LaBiO4 (lanthanum bismuth oxide) (I4_1/a, #88) / r²SCAN+D3(BJ) / total (electronic + ionic) dielectric constant: 40
Sr-Co-Al-Ga compound SrCo3AlGa (P6_3/mmc, #194) / SevenNet-0 (machine-learned potential) / atomic volume: 16 Å^3/atom
TiPtSi (titanium platinum silicide) (P-62m, #189) / r2SCAN meta-GGA / total-energy difference E − E_F-43m: 33.62 meV atom⁻¹
2H-tantalum(IV) sulfide (P6_3/mmc, #194) / DFT-LDA / atomic volume: 18 Å^3/atom; vs experiment: volume = 19.18 Å³/atom (diffraction)
wurtzite BeSe (P63mc), +1.5% biaxial strain in the (11-20) plane / WC / calculated bandgap energy: 3.0 eV; vs experiment: unstrained BeSe (F-43m): band gap = 4.2 eV
Sr4CaTe5 (strontium calcium telluride) (I4/mmm, #139) / PET-OMat-S (machine-learned potential) / stiffness matrix element C44: 15.13 GPa / VRH Poisson's ratio: 0.239 / longitudinal sound velocity v_l (polycrystalline): 3.598 km s⁻¹ / v_t (polycrystal): 2.107 km s⁻¹ / Debye temperature Θ_D from the average sound velocity: 208.6 K
Mg2TaO3 (magnesium tantalum oxide) (C2/m, #12) / DFT (PBEsol) (remark: doubtful: it relaxed to a cell whose proportions differ from the given one's by over 8%) / atomic volume: 10 Å^3/atom
InGaN2 (indium gallium nitride) (R3m, #160), biaxially strained by -1% in the (0001) plane / r²SCAN0 / calculated bandgap energy: 2.2 eV; vs experiment: In0.5Ga0.5N (alloy, wurtzite, P63mc): band gap = 1.75 eV (film, 295 K, optical absorption)
Ca3Nb2O8 (calcium niobium oxide) (C2/m, #12) / DFT (PBEsol) / relative permittivity ε_r (electronic contribution, averaged over directions): 3.743 / zero-frequency electronic refractive index (directional average): 1.935
GaAlNAs (P222_1, #17), biaxially strained by +2% in the (010) plane / AM05 (remark: doubtful: the average over energy may be far from the value at the Fermi level itself, and can even change the other way) / DOS within ~0.2 eV of E_F: 0.167 states/eV per atom
Mg-Ag-Zn compound Mg3AgZn2 (P4/mmm, #123) / PET-MAD-S 1.6 (machine-learned potential) / G_VRH: 28.89 GPa / Hill-averaged Young's modulus: 74.36 GPa / stiffness matrix element C11: 72.96 GPa / stiffness matrix element C12: 51.14 GPa / stiffness matrix element C13: 51.29 GPa / stiffness matrix element C33: 70.63 GPa
ZrNi2Si2 (zirconium nickel silicide) (I4/mmm, #139) / DFT (PBEsol) / formation energy: -0.9 eV/atom
ScAuAg (I4mm), +2% uniaxial strain along [110] / DFT-LDA / atomic volume: 18 Å^3/atom
KAgSiF6 (P312, #149), constrained to the RbAgSiF6 lattice / HSE06+BSE / E_B of the lowest-lying direct exciton: 3.221 eV
Ga2O3 (gallia) (Pbcn, #60), -1% uniaxial deformation along [001] / r2SCAN meta-GGA / energy difference ΔE with respect to the unstrained lattice: 0.900 meV atom⁻¹ / tension-positive uniaxial stress: -3.097 GPa
AgCuSi (P-6m2) / RPA@r²SCAN / formation energy: 0.2 eV/atom
Y3LuO8 (yttrium lutetium oxide) (Cm, #8) / HSE06 hybrid DFT / calculated bandgap energy: 5.8 eV
rhombohedral elemental bismuth, biaxially strained by +0.8% in the (11-20) plane / DFT-LDA / DOS within ~0.2 eV of E_F: 0.098 states/eV per atom
Ti2Ta3VC4 (titanium tantalum vanadium carbide) (C2, #5) / PET-OMat-S (machine-learned potential) / v_t (polycrystal): 3.390 km s⁻¹ / Debye temperature Θ_D from the average sound velocity: 484.8 K
scheelite-type HfSiO4 (I41/a), +2.4% biaxial strain in the (110) plane, other dimensions held / HSE12s / calculated direct band gap: 6.926 eV
In3PAsSb (Cm, #8) / B3LYP / calculated bandgap energy: 0.6 eV
Cs2NbOF5 (I4mm, #107) / vdW-DF-cx / formation energy: -3.2 eV/atom
zinc-blende ZnS / r2SCAN meta-GGA / calculated direct band gap: 2.720 eV; vs experiment: band gap = 3.6 eV (β, 0 K)
L12 NbRu3 (Pm-3m, #221), +1% uniaxial deformation along [001] / r2SCAN meta-GGA / DOS within ~0.2 eV of E_F: 1.040 states/eV per atom / Fermi velocity averaged over the Fermi surface: 5.100 10⁵ m/s / energy difference ΔE with respect to the unstrained lattice: 1.008 meV atom⁻¹ / tension-positive uniaxial stress: 2.320 GPa
HfTiS4 (Imma) / DFT (PBEsol) / Debye temperature Θ_D from the average sound velocity: 309.8 K
ScNiAl (P-62m) / DFT-LDA (remark: doubtful: it includes the strain energy of another functional's geometry) / formation energy: -0.7 eV/atom
Mg-Ag-Al compound MgAg2Al2 (C2/m, #12), external pressure of 1.5 GPa / EAM (force field) (remark: doubtful: it relaxed to a cell whose proportions differ from the given one's by over 8%; without LO-TO splitting) / highest optical phonon frequency at Γ: 259 cm⁻¹
Mg5SeTe4 (I-4m2, #119), biaxially strained by -3% in the (001) plane / r2SCAN meta-GGA / lowest q = 0 optical phonon frequency ν_opt (minus sign if imaginary): 38.47 cm⁻¹ / relative permittivity ε_r (electronic contribution, averaged over directions): 4.881 / zero-frequency electronic refractive index (directional average): 2.209 / refractive index difference n_e − n_o: 0.024
TaCuGeSi (P4/nmm, #129) / HSEsol (remark: without LO-TO splitting) / highest optical phonon frequency at Γ: 346 cm⁻¹
Pt2Si (diplatinum silicide) (P-62m, #189) / MS2 / calculated bandgap energy: 0.0 eV
YNbO4 (Cmmm) / DFT-LDA / formation energy: -3.5 eV/atom
AgCuHgSnTe4 (I-4), at 2 GPa / DFT (PBEsol) / lowest q = 0 optical phonon frequency ν_opt (minus sign if imaginary): 22.99 cm⁻¹